crystal & symmetry & functional & remark & formation energy [eV/atom] & lab value \\
\hline
szomolnokite (FeSO4·H2O) & C2/c & PBE+D3 & D3 may have made this false & -1.22 & formation enthalpy -297.3 kcal/mol for FeSO4(H2O) (szomolnokite) \\
Na2Ga2GeS6 & Fdd2 & LAK & - & -1.01 & - \\
tetragonal scheelite VBiO$_4$ & - & r2SCAN+D4 & - & -2.17 & - \\
akimotoite (MgSiO$_3$) & R$\bar{3}$, No. 148 & r2SCAN+rVV10 & - & -3.02 & formation enthalpy -1509 kJ/mol, or -3.128 eV/atom (akimotoite, 298 K) \\
cubic AlP & - & DFT-PBE & - & -0.63 & formation enthalpy -166.5 kJ/mol (single crystal, 298 K) \\
InTiPd$_2$ & Fm$\bar{3}$m, No. 225 & DFT-r2SCAN & - & -0.62 & - \\
L12 Pt$_3$Lu & Pm$\bar{3}$m, No. 221 & PBE+D3 & - & -1.04 & - \\
Ag3VO4 & C2/c & SCAN & - & -1.27 & - \\
RbY(TeO3)2 & Pnma & PBE0 & - & -1.92 & - \\
diaspore (AlO(OH)) & Pnma & HSEsol & - & -2.50 & formation enthalpy -1000 kJ/mol (α, orthorhombic, 298.15 K) \\
Fe$_5$Eu$_3$O$_{12}$ & Ia$\bar{3}$d, No. 230 & DFT-PBEsol & - & -2.00 & - \\
Mo$_2$Hf & Fd$\bar{3}$m, No. 227 & revTPSS & - & -0.15 & formation enthalpy -0.06633 eV/atom (powder, high-temperature direct synthesis calorimetry) \\
monoclinic NiP$_2$ & - & rev-vdW-DF2 & - & -0.40 & formation enthalpy -0.578 eV/atom (298 K) \\
AgSbO$_3$ & Fd$\bar{3}$m, No. 227 & DFT-r2SCAN & - & -1.15 & - \\
δ-TiH2 & Fm-3m & DFT-PBE & - & -0.49 & formation enthalpy -0.4987 eV/atom (powder, experimental value quoted from a compilation) \\
hexagonal WC & - & DFT-PBEsol & - & -0.23 & formation enthalpy -38 kJ/mol (298 K) \\
CsCl-type RhSc & - & vdW-DF2 & - & -1.10 & formation enthalpy -189 kJ/mol \\
Rb$_2$In$_2$Te$_6$O$_{16}$ & P$\bar{1}$, No. 2 & rev-vdW-DF2 & - & -1.37 & - \\
carobbiite (KF) & - & BEEF-vdW, with its ensemble's spread & - & -2.87 & formation enthalpy -567 kJ/mol (298.15 K, National Bureau of Standards evaluated thermochemical data) \\
orthorhombic MnGdO$_3$ & - & DFT-r2SCAN & - & -2.98 & - \\
Rh$_2$Si & Pnma, No. 62 & B3LYP & - & -0.75 & - \\
ZnLa$_2$BaO$_5$ & I4/mcm, No. 140 & RPBE & - & -2.62 & - \\
BaSrTi2O6 & Fm-3m & r2SCAN+D4 & - & -3.47 & - \\
Ca$_5$B$_3$O$_9$F & Cm, No. 8 & revTPSS & - & -3.01 & - \\